According to DFT (r2SCAN), Al1 N7 O2 Ra1 Si5 (space group P1, No. 1) has a number of 2p electrons per nitrogen atom in filled states of 4.6 and an occupied N 2p band center relative to the valence band maximum of -3.40 eV.
According to DFT (r2SCAN), Na4Al3Ge3O12Br sodalite has an E_above_hull of 0.0 meV per atom, a cohesive energy of the solid of 5.10 eV/atom and a mass per unit volume of 2.93 g/cc.
According to DFT (r2SCAN), Fe3 Ir4 Rh2 (space group C2/m, No. 12) has a number of 3d electrons per iron atom in filled states of 6.5, a DOS-weighted average of E − EF over occupied Fe 3d states of -3.45 eV, a number of 4d electrons per rhodium atom in filled states of 8.2, a DOS-weighted average of E − EF over occupied Rh 4d states of -3.26 eV, a number of 5d electrons per iridium atom in filled states of 8.0 and a DOS-weighted average of E − EF over occupied Ir 5d states of -3.53 eV.
According to r²SCAN shifted to the HSE06 gap, Ir1 P3 Si3 (space group P21, No. 4) has a refractive index n (λ → ∞) of 3.59, a high-frequency dielectric constant of 12.9, a RI at 589 nm of 4.15, an optical birefringence (λ → ∞) of 0.062, a Δn(589 nm) of 0.141 and an optical absorption edge at 1 μm⁻¹ (direct transitions only) of 2.33 eV.
According to r²SCAN+rVV10, Sb1 Sr1 Y1 (space group I4/mmm, No. 139) has an on-site magnetic moment m_Sr of 0.03 Bohr magnetons and an on-site magnetic moment m_Y of 0.38 Bohr magnetons.
According to DFT (r2SCAN), the 119Sn Mössbauer parameters of As3 O12 Rb1 Sn2 (space group R-3c, No. 167) has a chemical isomer shift of tin relative to SnO2 or CaSnO3 of -0.22 mm/s, a ΔEQ(Sn) of 0.11 mm/s, a principal EFG component Vzz at the Sn site of -1.35 ×10²¹ V/m² and a quadrupole asymmetry parameter for tin of 0.00.
According to DFT (r2SCAN), Gd4 In1 Rh1 (space group F-43m, No. 216) has a Gd 5d projected DOS at the Fermi level (states/eV per Gd atom) of 0.74, a Gd 4f projected DOS at the Fermi level (states/eV per Gd atom) of 0.035, a Rh 4d projected DOS at the Fermi level (states/eV per Rh atom) of 0.20, an In 5s projected DOS at the Fermi level (states/eV per In atom) of 0.023 and an In 5p projected DOS at the Fermi level (states/eV per In atom) of 0.54.
According to r²SCAN with spin–orbit coupling, platinum tetrafluoride (space group P2/c, No. 13) has a r2SCAN-calculated gap including spin-orbit effects of 1.93 eV.
According to DFT (r2SCAN), hafnium diantimonide (space group Pnnm, No. 58) has a volume per atom of 24.3 Å^3/atom. Measurements on it find a volume of 24.00 Å³/atom (diffraction).
At the DFT (r2SCAN) level, Sb1 Sn5 Y8 (space group I-4, No. 82) shows a number of 4d electrons per yttrium atom in filled states of 2.0, a DOS-weighted average of E − EF over occupied Y 4d states of -2.22 eV, a number of 5s electrons per tin atom in filled states of 1.4, a DOS-weighted average of E − EF over occupied Sn 5s states of -7.55 eV, a number of 5p electrons per tin atom in filled states of 3.2 and a DOS-weighted average of E − EF over occupied Sn 5p states of -2.12 eV.
At the DFT (r2SCAN) level, B2 Ba1 O6 Sn1 (space group R-3, No. 148) shows an O quadrupolar coupling constant CQ (absolute value) of 4.89 MHz and a highest ν_NQR(O) of 1.30 MHz.
According to DFT (r2SCAN), Y9In3C2 (space group P-3m1) has a volume-normalised absorption cross-section of a small spherical particle in water over 400–700 nm of 15 μm²/μm³ and a volume-normalised absorption cross-section of a small spherical particle in water over 700–1350 nm of 5.0 μm²/μm³.
According to DFT (r2SCAN), neptunium dodecaboride (space group Fm-3m, No. 225) has an E_f of -0.26 eV/atom.
According to DFT (r2SCAN), the 119Sn Mössbauer parameters of La6 Sn2 Zn1 (space group P-62m, No. 189) has a chemical isomer shift of tin relative to SnO2 or CaSnO3 of 1.84 mm/s, a ΔEQ(Sn) of 0.11 mm/s, a principal EFG component Vzz at the Sn site of -1.33 ×10²¹ V/m² and a quadrupole asymmetry parameter for tin of 0.00.
At the r²SCAN+rVV10 level, Al1 Mn1 Se5 Sr2 (space group Cmc21, No. 36) shows an on-site magnetic moment m_Mn of 3.99 Bohr magnetons.
At the DFT (r2SCAN) level, Ti4Rh5Al (space group P4/mmm) shows a Bader volume averaged over Ti sites of 9.5 Å³, a Bader volume averaged over Rh sites of 20.1 Å³ and a Bader volume averaged over Al sites of 5.5 Å³.
According to r²SCAN+rVV10, Au1 H2 K3 (space group P21/m, No. 11) has an E_f of -0.21 eV/atom.
According to DFT (r2SCAN), TaNi4Ga (space group C2/m) has an unscreened intraband plasma energy of 3.42 eV, a smallest principal Drude plasma energy ħω_p of 2.99 eV, a lowest-energy plasmon of 16.86 eV, a total solar absorptance of an opaque surface of 44 %, a luminous transmittance of a 10 nm thick film of 24 % and a spectral width of the hyperbolic regime of 0.00 eV.
According to r²SCAN+U, PbFeO(BO3) (space group Pnma) has a hydrostatic pressure coefficient of the energy gap of -6.4 meV/GPa, a computed band gap volume deformation potential of 0.38 eV, a computed change in the smallest direct energy gap per unit volumetric strain of 0.57 eV, a volume dependence of the magnetic moment, ∂ln m/∂ln V of 0.03 and a bulk modulus −V(∂P/∂V) of 59.8 GPa.
According to DFT (r2SCAN), C1 Co2 Fe1 In1 (space group P4/mmm, No. 123) has an ε2^inter(3 eV) of 9.1 and an ε2^inter(5 eV) of 11.
According to r²SCAN+U, Ge1 Mn1 O6 Pt1 (space group P-31c, No. 163) has a ⟨q_Bader⟩(Mn) of 2.04 e, a ⟨q_Bader⟩(Pt) of 1.70 e, a ⟨q_Bader⟩(Ge) of 2.55 e and a ⟨q_Bader⟩(O) of -1.05 e.
According to r²SCAN+rVV10, Rb3Ce2BiSe6 (space group C2/m) has an elastic constant C46 of 10.7 GPa.
According to DFT (r2SCAN), Al2 C1 In1 (space group P63/mmc, No. 194) has a modulus of rigidity of 62.6 GPa, an elastic modulus of 158 GPa, a Poisson's ratio of 0.26, a mass per unit volume of 5.08 g/cc, a bulk modulus −V(∂P/∂V) of 107 GPa and an AU of 2.4.
At the DFT (r2SCAN) level, Fe1 Ge1 Zr2 (space group P21/m, No. 11) shows a modulus of rigidity of 56.1 GPa, an elastic modulus of 146 GPa, a Poisson's ratio of 0.31, a mass per unit volume of 7.08 g/cc, a bulk modulus −V(∂P/∂V) of 125 GPa and an AU of 3.1.